At the r²SCAN level, Al₃O₄ [P6₃/mmc] shows a calculated electronic band gap of 1.94 eV.

According to r2SCAN+rVV10, Sr2SeI2 [R-3m] has a calculated electronic band gap of 3.31 eV.

At the HSE06 level, SnBe₂F₈ [Pbam] shows a calculated electronic band gap of 7.63 eV.

According to r2SCAN+U, iron oxyfluoride (FeOF) [Pnma] has a calculated electronic band gap of 2.87 eV.

At the r²SCAN level, TiCo7 [Fm-3m] shows a calculated electronic band gap of 0.00 eV.

According to r2SCAN+U, WSc₃O₆ [Ia-3] has a calculated electronic band gap of 2.29 eV.

According to r2SCAN+rVV10, Zr2SnS6 [P3m1] has a calculated electronic band gap of 1.25 eV.

According to r²SCAN, RbFeO2 [Pna21] has a calculated electronic band gap of 2.82 eV.

At the r²SCAN level, LaAl2 [P6/mmm] shows a calculated electronic band gap of 0.00 eV. In experiments on LaAl2 (Fd-3m), the band gap is 0 eV (a metal, no gap).

According to r2SCAN+rVV10, Cd2AsSe4F [P1] has a calculated electronic band gap of 0.55 eV.

According to r²SCAN, Ta₃C [C2/m] has a calculated electronic band gap of 0.00 eV.

According to r²SCAN, VTiAgO₅ [Cc] has a calculated electronic band gap of 1.89 eV.

According to r2SCAN+rVV10, PtMoS4 [P42/mcm] has a calculated electronic band gap of 0.75 eV.

According to HSE06, aluminum phosphate (AlPO₄) [P2₁/c] has a calculated electronic band gap of 7.01 eV. Experimentally, AlPO4 (phase not stated) has an optical gap of 8.1 eV.

At the HSE06 level, defect chalcopyrite ZnGa2Se4 [I-4] shows a calculated electronic band gap of 2.49 eV. When it is measured, the band gap is 2.2 eV (defect chalcopyrite, 298 K, approximate).

According to r²SCAN, Cu2Zn2O3 [R-3m] has a calculated electronic band gap of 0.35 eV.

According to HSE06, RhAg₂F₆ [P4₂/mnm] has a calculated electronic band gap of 0.91 eV.

According to r²SCAN, SrLa [Pbcm] has a calculated electronic band gap of 0.00 eV.

According to r²SCAN, Ti₂SrH₆ [Pnma] has a calculated electronic band gap of 0.00 eV.

According to r²SCAN, Sn₅Ge₄ [I-4m2] has a calculated electronic band gap of 0.00 eV.

According to r²SCAN, CoNbY [R-3m] has a calculated electronic band gap of 0.00 eV.

At the HSE06 level, BeLu₂O₄ [I4/mmm] shows a calculated electronic band gap of 3.96 eV.

According to r²SCAN, Mg₃B₂N₄ [Pnna] has a calculated electronic band gap of 3.08 eV.

At the HSE06 level, bismuth sulfoiodide (BiSI) [P3m1] shows a calculated electronic band gap of 2.46 eV. In the lab, BiSI (Pnma) shows a band gap of 1.5 eV (powder, room-temperature diffuse reflectance).

At the HSE06 level, Mg₂Si₂As₃P [C2] shows a calculated electronic band gap of 1.83 eV.

According to HSE06, ZrCrY₂O₆ [P2₁/c] has a calculated electronic band gap of 2.14 eV.

According to HSE06, Al₃Be₆Mg₂CaN₉ [P6₃] has a calculated electronic band gap of 4.53 eV.

At the HSE06 level, CrBe₃N₄ [Pmn2₁] shows a calculated electronic band gap of 2.88 eV.

At the GW (G0W0@r2SCAN) level, V₂BaF₁₂ [Fd-3] (start: r²SCAN) shows a calculated electronic band gap of 7.99 eV.

At the r2SCAN+U level, MnGeBO5 [Cmme] shows a calculated electronic band gap of 0.80 eV.

According to HSE06, Be₄CaCN₂ [Amm2] has a calculated electronic band gap of 2.38 eV.

According to r²SCAN, Ti₃Hf₂N₄ [P-3m1] has a calculated electronic band gap of 0.00 eV.